With PBE+D3, we obtain for dolomite (CaMg(CO3)2) a calculated bandgap energy of 5.12 eV.

With B3LYP, we obtain for TiBr2 (P-3m1) (remark: it relaxed far from the starting structure) a calculated bandgap energy of 3.03 eV.

With OFR2, we obtain for 2H-WSe2 (P63/mmc) a calculated bandgap energy of 1.15 eV. In the lab, WSe2 (P63/mmc) shows a band gap of 1.2 eV (2H).

With r2SCAN+D3, we obtain for CsCuS6 (P-1) a calculated bandgap energy of 1.05 eV. In experiments on it, the band gap is 2.2 eV.

Calculations on β-SrCN2 (R-3m) (at the r²SCAN equilibrium geometry) with an optimally tuned hybrid with spin-orbit coupling yield a calculated bandgap energy of 5.83 eV.

With PBE0, we obtain for CdSb-type ZnSb (at the r²SCAN equilibrium geometry) a calculated bandgap energy of 1.11 eV. Experimentally, ZnSb (Pbca) has a band gap of 0.56 eV (orthorhombic, 0 K).

Calculations on Ba3Ho2P4S16 (Pbcn) with SCAN (remark: 4f levels left out) yield a calculated bandgap energy of 2.75 eV.

Calculations on strontianite (SrCO3) (Pnma) with HSE06 yield a calculated bandgap energy of 6.47 eV.

With PBE0, we obtain for V4O7 (P-1) (structure optimized with r2SCAN+U) a calculated bandgap energy of 2.33 eV. Experimentally, it has a band gap of 0.15 eV.

With HSE06, we obtain for α-MgH2 (P42/mnm) (on the r2SCAN structure) a calculated bandgap energy of 4.83 eV.

Calculations on Bi4GeTe7 (P-3m1) with PBE+D3 yield a calculated bandgap energy of 0.38 eV. In the lab, Bi4GeTe7 (P-3m1) shows a band gap of 0.21 eV (electrical resistivity).

With HSE06+D3, we obtain for HoFeO3 (Pnma) (remark: 4f levels left out) a calculated bandgap energy of 3.63 eV. As measured, HoFeO3 (Pnma) has a band gap of 2.07 eV (orthorhombic GdFeO3-type perovskite, powder, 300 K, UV-Vis-NIR absorption).

Calculations on defect chalcopyrite ZnGa2S4 (at the r²SCAN equilibrium geometry) with G₀W₀@HSE06 yield a calculated bandgap energy of 4.21 eV.

With r2SCAN+D4, we obtain for carlinite (Tl2S) a calculated bandgap energy of 1.14 eV. Experiment gives it a band gap of 1.12 eV (anti-CdI2-type superstructure, optical absorption).

With HSE06+D3, we obtain for BaNd2ZnO5 (I4/mcm) (remark: 4f levels left out) a calculated bandgap energy of 4.51 eV.

With r2SCAN0, we obtain for rhombohedral V2O3 a calculated bandgap energy of 3.43 eV. As measured, V2O3 (C2/c) has a band gap of 0.6 eV (at an unstated temperature).

Calculations on pyrite-type ZnS2 (at the r²SCAN equilibrium geometry) with B3LYP yield a calculated bandgap energy of 2.90 eV. In experiments on it, the band gap is 2.7 eV.

With DD-r2SCANH with spin-orbit coupling, we obtain for Cs2CuNbSe4 (Fddd) (r2SCAN+rVV10 optimized structure) a calculated bandgap energy of 3.18 eV.

With HSE06, we obtain for Sr2Bi2O5 (Pnma) (at the r²SCAN equilibrium geometry) a calculated bandgap energy of 3.22 eV.

Calculations on K3SbS4 (Cmc21) with rev-vdW-DF2 yield a calculated bandgap energy of 2.05 eV.

Calculations on Cs2CrO4 (Pnma) with vdW-DF2 yield a calculated bandgap energy of 2.89 eV.

With PBE0, we obtain for orthorhombic PbHfO3 (Pbam) a calculated bandgap energy of 4.58 eV. Measurements on it find a band gap of 3.4 eV (perovskite, optical measurement).

Calculations on SrMg3SiN4 (I41/a) with B3LYP yield a calculated bandgap energy of 4.24 eV. As measured, it has an optical gap of 3.9 eV (tetragonal, UCr4C4-type).

With r2SCAN0, we obtain for TlCl (Pm-3m) (on the r2SCAN+rVV10 structure) a calculated bandgap energy of 3.68 eV. Measurements on TlCl (Pm-3m) find a band gap of 3.25 eV (CsCl structure, 4.2 K, indirect, X6+ to R6-).